Nb2Mo5 (C2/m) by PET-OMAD-S (machine-learned potential) => cell volume per atom 15.9 Å3/atom
B2 ScCu (Pm-3m) by PET-OMAD-S (machine-learned potential) => cell volume per atom 16.5 Å3/atom; vs measured: volume = 17.26 Å³/atom (diffraction)